First-principles data

PBEsol predicts that TiWO$_{5}$ [#26] (remark: doubtful) has a hole mass (harmonic mean over directions) of 1.715 m_e. r²SCAN predicts that rock-salt MgS [Fm-3m] has a bulk modulus of 81 GPa. Measurements on MgS (Fm-3m) find a bulk modulus of 78.9 GPa. PBE predicts that zinc-blende InN (ε_[111] = -2%, uniaxial) has an energy relative to the unstrained cell of 4.062 meV/atom and a uniaxial stress, positive in tension of -3.848 GPa. GFN1-xTB (tight binding) gives Co$_{2}$Ni$_{3}$Si$_{10}$ [#166] (ε_[0001] = +1.5%, uniaxial) a volume of 14.4 Å³/atom. LDA gives Ba$_{2}$TaSnO$_{6}$ [#123] (cell parameters taken from Pb$_{2}$TaSnO$_{6}$) a mean distance from the Ba site to its 12 nearest neighbours of 2.858 Å. PET-OMat-S (machine-learned potential) predicts that GaAlAsSb [#156] ((0001) in-plane biaxial strain of -0.8%) has an energy relative to the unstrained cell of 1.416 meV/atom and a mean in-plane stress, positive in tension of -1.060 GPa. PBEsol gives ordered In$_{0.625}$Sc$_{0.375}$N [#35] an energy of formation of -0.65 eV/atom. vdW-DF-cx gives RuLaBa2O6 [P-1, #2] a largest spin moment on one atom of 1.883 μB. In the lab, RuLaBa2O6 (P-1) shows an ordered moment of 1.96 μB (powder, for Ru, neutron diffraction). LDA gives a 2D slab of ordered InSe$_{0.5}$S$_{0.5}$ (+1% in-plane uniaxial strain perpendicular to the shortest lattice vector) a mean electron mass of 0.20 m_e. LDA gives BaSrZr$_{2}$O$_{6}$ [#123] (remark: doubtful: it includes the strain energy of another functional's geometry) an energy of formation of -3.65 eV/atom. LDA predicts that ordered CdSe$_{0.5}$Te$_{0.5}$ [#12] (remark: doubtful: it includes the strain energy of another functional's geometry) has an energy of formation of -0.23 eV/atom. LDA gives hcp Ag [#194] (ε_[0001] = -0.5%, uniaxial) a density of states within about 0.2 eV of the Fermi level of 0.284 states/eV per atom, an energy relative to the unstrained cell of 0.179 meV/atom and a uniaxial stress, positive in tension of -0.686 GPa. PBEsol gives Ru3PtRh2 [P3m1] (-3% biaxial strain in the (0001) plane, other dimensions held) a density of states at the Fermi level of 1.083 states/eV per atom. r²SCAN predicts that ScGaO$_{3}$ [#155] has a mean electron mass of 0.48 m_e. PBE predicts that Sr$_{2}$TiRuO$_{6}$ [#87] has a density of states within about 0.2 eV of the Fermi level of 0.236 states/eV per atom, a spin polarisation near the Fermi level of -87.91 % and a largest spin moment on one atom of 1.069 μB. HSE06 predicts that MgB2F8 [P-3m1] has a calculated smallest direct gap of 10.58 eV. MACE-MPA-0 (machine-learned potential) predicts that SrCaPI [Pmm2] (at 3 GPa) has a volume of 39.0 Å³/atom. PBE+U gives SrPbCrNbO$_{6}$ [#216] a largest spin moment on one atom of 2.619 μB. PET-MAD-S 1.6 (machine-learned potential) predicts that Y$_{2}$Hf$_{3}$C$_{4}$P [#160] has a volume of 15.0 Å³/atom. MS2 gives Mn$_{3}$Pd$_{3}$AsP$_{2}$ [#174] a net moment of 1.24 μB/atom. PBEsol+SOC gives Au$_{3}$In [#187] (remark: doubtful) a mean Fermi velocity of 9.902 10⁵ m/s. rev-vdW-DF2 predicts that alpha-SnSe [Pnma] has a mean electron mass of 0.15 m_e. PBEsol predicts that cubic CsPbCl$_{3}$ [#221] has a mean electron mass of 0.25 m_e. PBE+D3(BJ) gives MgZn$_{6}$Se$_{7}$ [#160] (+1.6% (0001) biaxial strain, out-of-plane dimension fixed) a calculated band gap of 1.27 eV.